First-principles data

With PBE, we obtain for orthorhombic rubidium tantalate [No. 38] a lattice constant a of 4.047 Å, a lattice constant b of 5.814 Å, a lattice constant c of 5.831 Å, a density of 7.611 g/cm³, a mean distance to the nearest neighbour of 2.126 Å and a shortest distance from Ta to another atom of 1.920 Å.
Calculations on In2GaAlSe6 [P-6m2] (at 1.5 GPa) with PET-MAD-S 1.6+D3(BJ) (machine-learned potential) yield a volume of 23.7 Å³/atom.
Calculations on tetragonal tungstia [No. 130] with PBE (remark: doubtful) yield a lattice constant c of 8.033 Å and a shortest distance from W to another atom of 1.751 Å. As measured, it has a = 5.288, c = 7.863 Å (diffraction).
Calculations on L21 GeNi2Zn (3 GPa) with PBEsol yield a volume of 11.6 Å³/atom.
Calculations on monoclinic BiGa2In2P3 [No. 8] with PBEsol yield a calculated band gap of 0.00 eV.
With r2SCAN, we obtain for LaPbAlNbO6 [I-4m2] a lattice constant a of 5.549 Å, a lattice constant c of 7.852 Å, a density of 7.720 g/cm³ and a mean distance to the nearest neighbour of 2.088 Å.
With PBE, we obtain for rhombohedral AsCa2F [No. 166] (in the unit cell of Ca2PF) a mean distance to the nearest neighbour of 2.776 Å and a mean distance from the As site to its 6 nearest neighbours of 2.811 Å.
Calculations on Ba3Hf2SnO9 [P4/mmm] with r2SCAN (remark: doubtful: it includes the strain energy of another functional's geometry) yield an energy of formation of -3.31 eV/atom.
With PBE, we obtain for cubic NaO8Pd6Sc [No. 200] (remark: doubtful) a lowest optical phonon at the zone centre (negative if imaginary) of 72.97 cm⁻¹.
With PBE+U, we obtain for monoclinic Ca2O6RuV [No. 14] a largest spin moment on one atom of 1.360 μB.
Calculations on trigonal CSi3 [No. 156] (biaxially strained by -1.2% in the (0001) plane) with r2SCAN yield a volume of 14.5 Å³/atom.
Calculations on trigonal AlGa4InN6 [No. 156] with PET-OMAD-S (machine-learned potential) yield a volume of 11.9 Å³/atom.
Calculations on rhombohedral ordered Ge0.7Si0.3 [No. 160] with PBE yield a calculated smallest direct gap of 0.387 eV.
Calculations on orthorhombic Ag5InSbSn [No. 25] (ε_biax = +3% in the (001) plane, all other strains zero) with SCAN yield a density of states within about 0.2 eV of the Fermi level of 0.279 states/eV per atom.
Calculations on orthorhombic titanium monosilicide [No. 65] with r2SCAN yield an energy of formation of -0.53 eV/atom. Experiment gives TiSi (Pnma) a formation enthalpy of -39.2 kcal/mol (298 K).
With GFN1-xTB (tight binding), we obtain for hcp Ru [P63/mmc] a lowest optical phonon at the zone centre (negative if imaginary) of 157.8 cm⁻¹.